Simulation summary

Within PET-OMAD-S (machine-learned potential), W2GaC (space group P63/mmc, no. 194) is found to have a heat of formation of 0.0 eV per atom. Within HSE06+D3, C8H2Cl4O4 (space group C2/m, no. 12) (pressure: 6 GPa) is found to have a unit cell dimension a of 7.788 Å, a b-axis lattice constant of 10.63 Å, a unit cell dimension c of 5.056 Å, a mass density of 2.412 g/cm3, a mean nearest-neighbour distance of 1.332 Å and a shortest bond length from Cl to its first coordination sphere of 1.685 Å. Within HSE06 hybrid DFT, Fe2AgIn3 (space group P4/mmm, no. 123) (remark: doubtful: it relaxed to a cell whose proportions differ from the given one's by over 8%) is found to have a lowest optical-branch frequency at the BZ center (negative for an imaginary mode) of 44.23 1/cm. C5H8Te3 (space group C2/c, no. 15) (pressure: 6 GPa) was studied in DFT-LDA, where its harmonic average of the effective mass of holes over crystal directions equals 0.285 m_0. Within r2SCAN+rVV10, mercury chromite (space group I41/amd, no. 141) is found to have a maximum spin magnetic moment on a single atom of 2.429 Bohr magnetons. As measured, HgCr2O4 (Fd-3m) has an ordered moment of 1.74 μB (for Cr, assuming a single magnetic phase, at a low temperature, by neutron diffraction, on a polycrystal). Within DFT (PBEsol), Rb2CuNiCl6 (space group P-3m1, no. 164) is found to have a density of states N(E) averaged over approximately E_F ± 0.2 eV of 0.741 states/eV per atom, a spin polarization ratio near the Fermi energy of -17.47 % and a maximum spin magnetic moment on a single atom of 1.304 Bohr magnetons. Within DFT (PBEsol), CaLiGa3 (space group I-4m2) (on the lattice of CaZnGa3) is found to have a density of states N(E) averaged over approximately E_F ± 0.2 eV of 0.350 states/eV per atom, a Hill-averaged shear modulus G_H of 35.74 GPa, a Hill-averaged Young's modulus of 88.12 GPa, a C11 of 101.5 GPa, a C12 of 19.98 GPa and a C13 of 38.23 GPa. Within HSEsol, La4O3 (space group I4/mmm, no. 139) is found to have a density of states N(E) averaged over approximately E_F ± 0.2 eV of 0.462 states/eV per atom. L12 YPd3 (lattice parameters set to NpPd3 values) was studied in DFT-LDA, where its density of states N(E) averaged over approximately E_F ± 0.4 eV equals 0.620 states/eV per atom. Within DFT-LDA, Sc3TiSn2N2 (space group P3m1, no. 156) (remark: doubtful: it includes the strain energy of another functional's geometry) is found to have a heat of formation of -1.5 eV per atom. germanium(II) selenide (space group P63/mmc, no. 194) (ε_biax = +1.2% in the (10-10) plane) was studied in HSE06 hybrid DFT, where its cell volume per atom equals 23 Å³ per atom. As measured, unstrained GeSe (Pnma) has a volume of 22.91 Å³/atom (diffraction). Within HSE06+D3(BJ), 1T-niobium(IV) sulfide (uniaxial [11-20] strain of +2%) is found to have a theoretical bandgap energy of 0.0 eV. As measured, unstrained NbS2 (phase not stated) has a band gap of 0 eV (a metal, no gap). NiAsO2 (space group P1, no. 1) (magnetic ordering: ferromagnetic) was studied in AM05, where its magnetization M equals 0.2 μB per atom. Within HSE06 hybrid DFT, stannite CZGeS (space group I-42m, no. 121) is found to have a theoretical smallest direct gap of 1.688 eV and a median optical transition energy of 6.394 eV. As measured, it has a band gap of 2.25 eV (stannite, 300 K, direct). Y3Pd2In3 (space group P-62m, no. 189) (ε_biax = -1.6% in the (0001) plane) was studied in rMS-RPBEl, where its density of states N(E) averaged over approximately E_F ± 0.2 eV equals 0.663 states/eV per atom and its average in-plane stress (σ_xx + σ_yy)/2 (tensile > 0) equals -1.411 GPa. Within OFR2, AuAsS4 (space group C2/c, no. 15) is found to have a harmonic average of the effective mass of holes over crystal directions of 1.972 m_0.